Sr₃ZrOsO₇ (I4mm, #107) by optB88-vdW → magnetization M 0.0 μB per atom
NaFeSn2O6 (C2/c), -1.6% biaxial strain in the (001) plane by DFT-r2SCAN (remark: not the ground state) → me* 2.19 m0
greenockite (CdS), +3% equibiaxial strain in (0001) by DFT-PBEsol → lowest ω_opt(Γ) (< 0 if imaginary) 44.52 cm-1
B2 TiRu, +1.6% biaxial strain parallel to (110), zero out-of-plane strain by DFT-PBEsol → lowest ω_opt(Γ) (< 0 if imaginary) 208.8 cm-1
Al₄PBi₂Sb (Pmm2, #25) by rev-vdW-DF2 (remark: doubtful: the gap is so narrow that the bands may be inverted) → me* 0.03 m0
TiMoN₂ (R-3m, #166) by SevenNet-0 (machine-learned potential) → bulk modulus K 433 GPa
MoGePt (I4mm, #107) by LAK (remark: doubtful) → DOS within ~0.2 eV of EF 0.191 states/eV per atom
orthorhombic CaCl2 (Pnnm), +1.2% biaxial strain in the (010) plane by DFT-PBE (remark: doubtful: the cell may not be fully relaxed) → b 6.399 Å, ρ 2.094 g/cc, ⟨dNN⟩ 2.772 Å, d_min(Cl–first shell) 2.772 Å, largest Cl–ligand distance in the first coordination shell 2.773 Å, εzz (z normal to the (010) plane) -1.596 %; vs lab value: CaCl2 (Pnnm): a = 6.261, b = 6.429, c = 4.167 Å (298 K, X-ray powder diffraction, on the paper's own axes); unstrained CaCl2 (hydrophilite, Pnnm): density = 2.15 g/cm³
wurtzite InP, -1% equibiaxial strain in (11-20) by PBE+D3 → calculated energy band gap 0.8 eV; vs lab value: InP (P63mc): band gap = 1.42 eV (nanostructure, 300 K, photoluminescence)
GeSnS2Se2, sheet by DFT-PBE (remark: without LO-TO splitting) → top zone-centre optical mode 332 cm-1
Fe₂Co₂Ni (I4mm, #107) by DFT-PBEsol → DOS within ~0.2 eV of EF 1.254 states/eV per atom, spin polarization near the Fermi level -74.13 %, largest local magnetic moment (spin contribution) 2.553 μ_B
β-SnSe (Cmcm, #63) by rev-vdW-DF2 → lattice parameter along the a axis 4.261 Å, b 11.78 Å, c 4.279 Å, ρ 6.116 g/cc, ⟨dNN⟩ 2.742 Å, d_min(Sn–first shell) 2.742 Å; vs lab value: SnSe (Pnma): density = 6.2 g/cm³
rock-salt YTe (Fm-3m, #225) by DFT (LDA) → DOS within ~0.2 eV of EF 0.515 states/eV per atom, Fermi-surface average of vF 8.609 10⁵ m/s
Na₃As (P6₃/mmc, #194) by HSEsol → calculated smallest direct gap 0.713 eV
Li₈HfO₆ (R-3, #148), at p = 2.5 GPa by DFT-r2SCAN (remark: doubtful) → me* 1.56 m0
MgCoGeO₄ (Imma, #74), +1% equibiaxial strain in (010) by DFT-r2SCAN → largest local magnetic moment (spin contribution) 2.437 μ_B
MnPTe₃ (C2/m, #12) by vdW-DF → calculated energy band gap 0.0 eV
CuZr (Cm, #8) by WC → DOS within ~0.2 eV of EF 0.996 states/eV per atom
ZnCdTa2O7 (Imma) by DFT-PBE (remark: doubtful: it includes the strain energy of another functional's geometry) → E_form -2.4 eV atom⁻¹
CSi₂ (C2/m, #12) by DFT-PBE → total DOS at the Fermi energy 0.195 states/eV per atom
AuCu3-type YTl3 (Pm-3m) by DFT-PBEsol → DOS within ~0.2 eV of EF 0.464 states/eV per atom, free-carrier plasma energy averaged over all directions 6.404 eV, direction-averaged ρλ 11.59 10⁻¹⁶ Ω m²
Ba₂HgZnO₄ (P4/mmm, #123), -2% equibiaxial strain in (001) by PBE+D3 → E_strained − E_unstrained 7.141 meV/atom, average in-plane stress (σxx + σyy)/2 (tensile > 0) -3.275 GPa
Sc₂InGaB₂N₆ (C2, #5) by DFT-PBEsol → hole conductivity effective mass (directional harmonic mean) 1.893 m0
Mg₂Cd₃Hg₃O₈ (Pm, #6) by SevenNet-l3i5 (machine-learned potential) → volume 16 Å³ per atom